Crystal  Symmetry  Case  lab value  Method  Remark  Result
Ag1 Au1  R3̄m  -  -  RPA@r2SCAN  doubtful: it includes the strain energy of another functional's geometry  ΔE relative to P21/m 12.95 meV atom⁻¹
Ge2 O6 Pb1 Sr1  Fm3̄m  -1.5% uniaxial strain parallel to [111]  -  HSE06 hybrid DFT  -  unit-cell parameter a 7.611 Å; calculated density 8.077 g/cm^3; mean nearest-neighbour (NN) spacing 2.057 Å; shortest O–X distance (X in the first shell) 1.902 Å; first-shell O bond distance (max.) 1.903 Å; average transverse strain 0.277 %
Sr6ZnIn  Cmmm  -  -  SevenNet-l3i5 (machine-learned potential)  -  formation energy from the elements -0.16 eV atom⁻¹
SrAl2P2  P63/mmc  -  -  r2SCAN meta-GGA  -  volume per atom 22.8 Å³ per atom
La4AlSbSe2  P2/m  -  -  HSE06 hybrid DFT  -  calculated band gap Eg 0.00 eV
ordered Sc₀.₂₅In₀.₅Al₀.₂₅N  P4/mmm  -  -  RPA@r2SCAN  -  formation energy from the elements -0.64 eV atom⁻¹
F6 Mo1 Zn1  R3̄  -  -  MS-B86bl  -  highest spin magnetic moment among all atomic sites 1.710 μB
Mo2 Se2 Te4 V1  P3m1  under biaxial strain of +1% in the (0001) plane  -  r2SCAN+rVV10  -  highest spin magnetic moment among all atomic sites 1.297 μB; strain energy per atom 2.146 meV atom⁻¹; average in-plane stress (σxx + σyy)/2 (tensile > 0) 1.395 GPa
Nb2 W7  P3̄m1  -  -  HSE06 hybrid DFT  doubtful: it includes the strain energy of another functional's geometry  formation energy from the elements -0.06 eV atom⁻¹
Al2 Cd1 Mg2 S6  C2/m  -  -  BEEF-vdW  -  directionally averaged hole effective mass (harmonic mean) 0.717 m_0
CoAg3Al3  R3m  -  -  PET-OMat-S (machine-learned potential)  -  GH 32.39 GPa; VRH-averaged elastic modulus E 87.35 GPa; elastic stiffness c11 140.7 GPa; elastic stiffness c12 75.94 GPa; elastic stiffness c13 63.88 GPa; elastic stiffness c33 177.5 GPa
Fe2 Ni2 Pd3 Pt1  Pmmm  -  -  GGA-PBEsol  -  volume per atom 13.0 Å³ per atom
Mg2 Ni1  I4/mcm  -  Mg2 Ni1 (P6222): volume 17.17 Å³/atom (diffraction)  GGA-PBEsol  -  volume per atom 16.7 Å³ per atom
Pb3 S4 Sn1  Pmma  -  -  HSE06 hybrid DFT  -  calculated band gap Eg 0.70 eV
Hf3 Mg1 N1  Pm3̄m  -  -  RPA@PBEsol  doubtful: it includes the strain energy of another functional's geometry  formation energy from the elements -0.60 eV atom⁻¹
Mn1 Pd6 Ti1  P4/mmm  -  -  PET-OMat-S (machine-learned potential)  -  formation energy from the elements -0.47 eV atom⁻¹
Cd1 Cr1 I1 O6  P3̄1c  non-spin-polarized  -  GGA-PBEsol  -  energy difference ΔE relative to the ferromagnetically initialised solution 318.2 meV per Cr atom
CaCo3SiGe3O12  R-3  -  -  GGA-PBEsol  -  GH 104.7 GPa; VRH-averaged elastic modulus E 271.7 GPa; elastic stiffness c11 388.8 GPa; elastic stiffness c12 143.2 GPa; elastic stiffness c13 142.6 GPa; elastic stiffness c33 381.3 GPa
Mn3Ge  Pm-3m  -1.5% uniaxial strain along [001]  -  PET-OMat-S (machine-learned potential)  -  volume per atom 12.2 Å³ per atom
CB4Cl6O  R3m  -  -  r2SCAN+D3(BJ)  doubtful: the result may have an error that comes from the set-up or the analysis  average electron effective mass 2.29 m_0
Ag1 Cd1 Cs1 Se2  I4̄m2  -  -  GW (G₀W₀@r2SCAN)  -  calculated direct band gap 1.910 eV; median photon energy hν for optical transitions 6.368 eV
CdZn5SSe5  P3m1  -1.6% uniaxial strain along [11-20]  -  Stillinger-Weber (force field)  -  volume per atom 23.0 Å³ per atom
Ti2 V6 Zr1  C2/m  fixed ZrTi₂Nb₆ cell  -  HISS  -  density of electronic states g(E) within roughly 0.2 eV on either side of the Fermi level 0.389 states/eV per atom
Au1 Cu2 Ga1 Te4  Amm2  -  -  GGA-PBEsol  -  volume per atom 26.6 Å³ per atom
Cu1 Fe2 Ni3  P4/mmm  under biaxial strain of -1.5% in the (110) plane  -  GGA-PBEsol  -  density of electronic states g(E) within roughly 0.2 eV on either side of the Fermi level 0.744 states/eV per atom; spin polarisation in the vicinity of the Fermi level -38.89 %; highest spin magnetic moment among all atomic sites 2.505 μB; strain energy per atom 3.725 meV atom⁻¹; average in-plane stress (σxx + σyy)/2 (tensile > 0) -3.814 GPa
As1 Ba2 N4 V1  P4mm  -  -  MACE-MPA-0 (machine-learned potential)  -  volume per atom 16.3 Å³ per atom
Al2 O7 Si2  Fd3̄m  fixed Sc₂Si₂O₇ cell  -  rSCAN  -  calculated band gap Eg 3.55 eV
Cl1 Hg1 I1  P2₁/m  -  -  r2SCAN+rVV10  -  directionally averaged hole effective mass (harmonic mean) 1.154 m_0; GH 5.21 GPa; VRH-averaged elastic modulus E 13.51 GPa; Poisson's ratio from the Hill-averaged bulk and shear moduli 0.297
Co1 Fe9 Mn2  P6̄m2  -3% uniaxial strain parallel to [0001]  -  PET-OMat-S (machine-learned potential)  -  volume per atom 10.1 Å³ per atom
K1 Li1 Pb2 S3  Cm  -  -  r2SCAN meta-GGA  -  directionally averaged hole effective mass (harmonic mean) 1.621 m_0; GH 6.13 GPa; VRH-averaged elastic modulus E 14.74 GPa; Poisson's ratio from the Hill-averaged bulk and shear moduli 0.202; longitudinal wave speed cL in a polycrystal 1.931 km s⁻¹
ordered TiReS₃.₅Te₀.₅  Pm  -  -  rVV10  -  lowest ω_opt(Γ) (< 0 if imaginary) 21.73 1/cm
ordered NaAl₀.₂₅Ga₀.₇₅O₂  P1  -  -  r2SCAN meta-GGA  -  calculated density 3.668 g/cm^3; mean nearest-neighbour (NN) spacing 1.930 Å; unit-cell parameter a 5.261 Å; b lattice parameter 5.488 Å; unit-cell parameter c 7.152 Å; mean first-shell distance at the Na site 2.296 Å